DFT results

formula; symmetry; case; experiment; functional; calculated band gap [eV]
triclinic CuWO4; P-1; on the r2SCAN structure; band gap = 2.25 eV; B3LYP; 3.5
Ba2YInSe5; Cmc21; on the r2SCAN+rVV10 structure; band gap = 2.31 eV (powder, diffuse reflectance); hybrid DFT (HSE06); 2.0
SnGeS3; P21/c; on the r2SCAN+rVV10 structure; band gap = 2.23 eV; an optimally tuned hybrid with spin-orbit coupling; 2.5
zircon-type LuVO4; -; on the r2SCAN structure; band gap = 3.79 eV (normal-incidence reflectance maximum); hybrid DFT (HSE06); 4.5
α-TeO2; P41212; -; band gap = 3.69 eV (powder, 295 K, diffuse reflectance); optB86b-vdW; 2.9
Ag2VI3O11; Pbca; on the r2SCAN+rVV10 structure; -; r²SCAN0; 3.0
lacunar spinel GaV4S8; F-43m; on the r2SCAN structure; band gap = 0.26 eV (cubic lacunar spinel, single crystal, 300 K, infrared reflectivity); r²SCAN+DMFT at 600 K with a fixed double counting, paramagnetic; 0.0
B3 AlAs; -; on the r2SCAN structure; band gap = 2.16 eV (298 K); PBEsol-1/2; 3.0
SrTa2O6; Pnma; on the r2SCAN structure; band gap = 4.4 eV (orthorhombic); evGW0; 5.5
LuCd4O(BO3)3; Cm; on the r2SCAN structure; -; G0W0 from r²SCAN; 4.3
α-V2O5; Pmmn; on the r2SCAN+rVV10 structure; optical gap = 2.31 eV (powder, diffuse reflectance); B3LYP; 3.5
chalcanthite (CuSO4·5H2O); -; -; -; r²SCANh; 3.3
KAg11V4O16; Pbca; -; -; DFT (r2SCAN); 1.2
RbSn2Br5; I4/mcm; on the r2SCAN+rVV10 structure; band gap = 3.08 eV (powder, diffuse reflectance); LAK; 2.8
kotoite (Mg3(BO3)2); -; -; -; PBE0; 8.0
orthorhombic ZnGeN2; Pna21; -; band gap = 3.3 eV (orthorhombic, direct); OFR2; 1.8
Pb2V2O5(SeO3)2; P-1; on the r2SCAN structure; Pb2V2O5(SeO3)2 (triclinic): band gap = 2.39 eV; r²SCANh; 3.4
Hg7InS6Cl5; P-1; -; Hg7InS6Cl5 (triclinic): band gap = 2.54 eV; HSEsol; 2.6
B4C; Cm; on the r2SCAN structure; B4C (icosahedral, R-3m): band gap = 2.0 eV; r²SCAN0; 4.7
Tl6SeI4; P4/mnc; -; band gap = 1.86 eV (tetragonal, direct); vdW-DF2; 1.6
P2Se5; P21/c; -; -; optB88-vdW; 0.9
CuP2; P21/c; on the r2SCAN structure; band gap = 1.55 eV (optical absorption edge at room temperature); CAM-B3LYP; 4.3
YSAG (Y3Sc2Al3O12); -; -; band gap = 6.0 eV (garnet, 298 K); r²SCAN0; 7.3
EuGa2Se4; Fddd; on the r2SCAN+rVV10 structure; -; B3LYP; 2.2